First-principles data

MACE-MPA-0 (machine-learned potential) run on Ti3RhMnCo [I4/mmm, tetragonal] finished: formation energy = -0.54 eV per atom
PBEsol run on RhZn2Ga [P63/mmc, hexagonal] finished: lowest ω_opt(Γ) (< 0 if imaginary) = 67.00 cm⁻¹
r²SCAN+rVV10 run on Ru2RhNi [P2/m, monoclinic] finished: mean atomic volume = 12.8 Å^3/atom
LAK run on HgAlPSe [R3m, rhombohedral] (remark: doubtful: it includes the strain energy of another functional's geometry) finished: formation energy = -0.36 eV per atom
r²SCAN+D3(BJ) run on VTaCSe2 [P3m1, trigonal], +0.75% (11-20) biaxial strain finished: mean atomic volume = 16.2 Å^3/atom
r²SCAN run on Ge4Si3C [Pm, monoclinic], -2.4% (100) biaxial strain finished: theoretical band-gap energy = 0.00 eV
PBEsol run on LuYTl2Te3S [Pm, monoclinic] (remark: without LO-TO splitting) finished: highest Γ-point phonon frequency = 225 cm⁻¹
PBEsol run on Sb3AlP3As [Amm2, orthorhombic] finished: formation energy = 0.00 eV per atom
HSE06 run on In2MnZnF6 [Fm-3m, cubic] (remark: without LO-TO splitting) finished: highest Γ-point phonon frequency = 464 cm⁻¹
PBEsol run on MgTa2Sn [P4/mmm, tetragonal], in the MgZr2Sn lattice finished: product of resistivity and electron mean free path in the ab plane = 20.36 10⁻¹⁶ Ω m², (ρλ)_c = 13.61 10⁻¹⁶ Ω m²
N12 run on Ba2CaTe3 [P-3m1] finished: direction-averaged hole mass m_h (harmonic mean) = 0.394 mₑ, G_VRH = 18.06 GPa, VRH Young's modulus = 45.57 GPa, C11 = 53.30 GPa, C12 = 18.15 GPa
RPA@r²SCAN run on ZrTiLiIn [P4mm] (remark: doubtful: it includes the strain energy of another functional's geometry) finished: formation energy = 0.02 eV per atom
r²SCAN run on Y2InSn [Amm2, orthorhombic] finished: formation energy = -0.78 eV per atom
r²SCAN run on Ru2Al3 [I4/mmm, tetragonal] finished: average DOS within approximately ±0.2 eV of the Fermi level = 0.231 states/eV per atom, orientationally averaged unscreened plasma frequency = 4.398 eV, in-plane Drude plasma frequency = 4.938 eV, bare c-axis plasma frequency ω_p,c = 3.041 eV, mean ρ_0 × λ over crystal directions = 17.00 10⁻¹⁶ Ω m², product of resistivity and electron mean free path in the ab plane = 13.79 10⁻¹⁶ Ω m²
HSE06 run on NiCuTe [F-43m, cubic] (remark: without LO-TO splitting) finished: highest Γ-point phonon frequency = 217 cm⁻¹
spline MEAM (force field) run on open-framework Si (Si24) [Cmcm, orthorhombic], ε_[010] = -1.6%, uniaxial finished: mean atomic volume = 21.0 Å^3/atom; vs measured: unstrained Si (Fd-3m): volume = 20.02 Å³/atom (diffraction)